Computed values

r2SCAN gives Ag3As2FrRb2 [R-3m] a density of 5.758 g cm⁻³, an average distance from each atom to its closest neighbor of 2.983 Å, a lattice parameter along the a axis of 6.269 Å, a c lattice constant of 22.05 Å and an average of the 3 shortest interatomic distances from the As site of 2.549 Å.
PBEsol gives ClPSr2 [R-3m] (remark: without LO-TO splitting) a top zone-centre optical mode of 243 1/cm.
LAK gives MoRu5 [P-62m] an average DOS within approximately ±0.2 eV of the Fermi level of 0.803 states/eV per atom.
PBEsol predicts that chalcopyrite copper gallium selenide (pressurized to 1 GPa) (remark: without LO-TO splitting) has a top zone-centre optical mode of 249 1/cm. Measurements on CuGaSe2 (I-42d) at ambient pressure find a highest zone-centre phonon of 257 cm⁻¹ (polarised infrared reflectivity).
HSE06 predicts that hcp Co [P63/mmc] (+1.5% shear strain between [1-100] and [0001]) (remark: doubtful: it relaxed to a cell whose proportions differ from the given one's by over 8%; without LO-TO splitting) has a top zone-centre optical mode of 41 1/cm.
MACE-MPA-0 (machine-learned potential) gives Al3In2Sb5 [R-3m] (remark: without LO-TO splitting) a top zone-centre optical mode of 188 1/cm.
r2SCAN gives Al3Bi3In4P4 [R3m] a density of 5.414 g cm⁻³, an average distance from each atom to its closest neighbor of 2.546 Å, a lattice parameter along the a axis of 4.300 Å, a c lattice constant of 74.19 Å and an average of the 4 shortest interatomic distances from the Bi site of 2.755 Å.
PBEsol gives AuCaPd [Imma] a ρ(300 K) of 10.6 uOhm cm.